crystal & symmetry & system & functional & remark & result & measured \\
\hline
HfTaNb4B8 & C2/m & - & DFT-r2SCAN & - & density of states within about 0.4 eV of the Fermi energy 0.236 states/eV per atom & - \\
TiS2 & Pa-3 & - & LDA (VWN) & - & density of states within about 0.4 eV of the Fermi energy 0.703 states/eV per atom & - \\
Ti10PdPt & C2/m & - & DFT-HSE06 & - & density of states within about 0.4 eV of the Fermi energy 0.826 states/eV per atom & - \\
HfTiSn₄Al₆ & #121 & - & r2SCAN+D3(BJ)-ATM & - & density of states within about 0.4 eV of the Fermi energy 0.352 states/eV per atom & - \\
Ir₈Li₃HgGe₄ & #139 & - & DFT-r2SCAN & doubtful & density of states within about 0.4 eV of the Fermi energy 0.228 states/eV per atom & - \\
BaMn₂As₂O & #123 & moments aligned in the same direction & DFT-PBEsol & - & density of states within about 0.4 eV of the Fermi energy 0.572 states/eV per atom; spin polarization P close to the Fermi level -30.23 %; highest spin magnetic moment among all atomic sites 3.068 μB & - \\
Hf₂Sn₃Te₁₀ & #164 & - & DFT (LDA) & - & density of states within about 0.4 eV of the Fermi energy 0.415 states/eV per atom & - \\
IrCo₃Si₈ & #65 & - & DFT-r2SCAN & - & density of states within about 0.4 eV of the Fermi energy 0.314 states/eV per atom & - \\
MnAg₃ & #123 & +3.6% shear, axes [110] and [001] & DFT-r2SCAN & - & density of states within about 0.4 eV of the Fermi energy 0.407 states/eV per atom; highest spin magnetic moment among all atomic sites 4.271 μB & - \\
Hf₂FeNi₉ & #123 & - & DFT-PBEsol & - & density of states within about 0.4 eV of the Fermi energy 0.529 states/eV per atom; spin polarization P close to the Fermi level -22.18 %; highest spin magnetic moment among all atomic sites 3.052 μB & - \\
Zr₂TiPt₄Si₄ & #71 & -1.2% axial strain in the [010] direction & DFT-HSE06 & - & density of states within about 0.4 eV of the Fermi energy 0.190 states/eV per atom & - \\
La₅Sb₃ & #193 & - & WC & - & density of states within about 0.4 eV of the Fermi energy 1.055 states/eV per atom & - \\
Ge2Si7C3 & Cm & - & DFT-r2SCAN & - & density of states within about 0.4 eV of the Fermi energy 0.097 states/eV per atom & - \\
SnNbPt₂Se₈ & #10 & - & rVV10 & - & density of states within about 0.4 eV of the Fermi energy 0.361 states/eV per atom; Hill-averaged shear modulus G_H 19.03 GPa; modulus of elasticity (Hill average) 49.23 GPa; Poisson's ratio (Hill) 0.294 & - \\
calcium ferrite-type NaTi₂O₄ & - & - & PBEsol+SOC & - & density of states within about 0.4 eV of the Fermi energy 0.510 states/eV per atom; highest spin magnetic moment among all atomic sites 0.427 μB; max. abs. orbital moment on a single atom 0.009 μB & - \\
Sc₂CrAuC & #65 & moments aligned in the same direction & DFT-PBEsol & - & density of states within about 0.4 eV of the Fermi energy 0.679 states/eV per atom; spin polarization P close to the Fermi level -11.08 %; highest spin magnetic moment among all atomic sites 1.364 μB & - \\
V₆MnCo & #65 & under an applied pressure of 10 GPa & r2SCAN+rVV10 & - & density of states within about 0.4 eV of the Fermi energy 0.774 states/eV per atom & - \\
Li₇Nb₁₂N₂₄ & #2 & - & DFT-PBEsol & - & density of states within about 0.4 eV of the Fermi energy 0.168 states/eV per atom; Hill-averaged shear modulus G_H 43.02 GPa; modulus of elasticity (Hill average) 111.5 GPa; Poisson's ratio (Hill) 0.295; polycrystalline P-wave velocity 5.505 km/s; transverse elastic wave velocity in the polycrystal 2.966 km/s & - \\
NiCu₆Al₇ & #10 & - & vdW-DF & doubtful & density of states within about 0.4 eV of the Fermi energy 0.238 states/eV per atom & - \\
BaSrCa2Zn4Sn4 & C2/m & - & SCAN & doubtful & density of states within about 0.4 eV of the Fermi energy 0.244 states/eV per atom & - \\
LiGa₃ & #221 & - & DFT-r2SCAN & - & density of states within about 0.4 eV of the Fermi energy 0.279 states/eV per atom; highest phonon frequency at q = 0 for the cell used in the calculation 317.5 1/cm & - \\
CoIn₂ & #70 & under an applied pressure of 7.5 GPa & BLYP & - & density of states within about 0.4 eV of the Fermi energy 0.864 states/eV per atom & - \\
Au₃Ni₅ & #119 & ferromagnetic order & r2SCAN+rVV10 & - & density of states within about 0.4 eV of the Fermi energy 1.118 states/eV per atom; spin polarization P close to the Fermi level -70.82 %; highest spin magnetic moment among all atomic sites 0.704 μB & - \\
SrIr₂In₉ & #191 & (112̄0)-plane biaxial strain: +2.4% & DFT (LDA) & - & density of states within about 0.4 eV of the Fermi energy 0.343 states/eV per atom & - \\
Ag₂AsF₈ & #12 & - & OFR2 & - & density of states within about 0.4 eV of the Fermi energy 0.243 states/eV per atom & - \\
WPt₃Se₈ & #12 & - & DFT (LDA) & - & density of states within about 0.4 eV of the Fermi energy 0.392 states/eV per atom & - \\
W4Cr9 & R-3m & -1.6% biaxial strain in the (0001) plane & rVV10 & - & density of states within about 0.4 eV of the Fermi energy 1.106 states/eV per atom & - \\
MnPdSb₄ & #10 & +−+− spin arrangement & DFT-HSE06 & - & density of states within about 0.4 eV of the Fermi energy 0.349 states/eV per atom; highest spin magnetic moment among all atomic sites 3.146 μB & - \\
AgTe₂O₅ & #15 & (001)-plane biaxial strain: -0.8% & r2SCAN+D3(BJ) & - & density of states within about 0.4 eV of the Fermi energy 0.242 states/eV per atom; E_strained − E_unstrained 0.749 meV per atom; average of the two in-plane principal stresses (tension taken as positive) -0.887 GPa & - \\
FeO & I4/mmm & on the lattice of FeN & DFT (LDA) & - & density of states within about 0.4 eV of the Fermi energy 1.570 states/eV per atom; highest spin magnetic moment among all atomic sites 2.541 μB & FeO (Fm-3m): ordered moment 4.03 μB (for Fe, for the composition Fe₀.₉₉O, at 8 K, by neutron diffraction, on a powder) \\
La₄BiS₇ & #115 & - & DFT (LDA) & - & density of states within about 0.4 eV of the Fermi energy 0.219 states/eV per atom & - \\
Ti₆AlGa₂N₃ & #12 & - & GAM & - & density of states within about 0.4 eV of the Fermi energy 0.500 states/eV per atom & - \\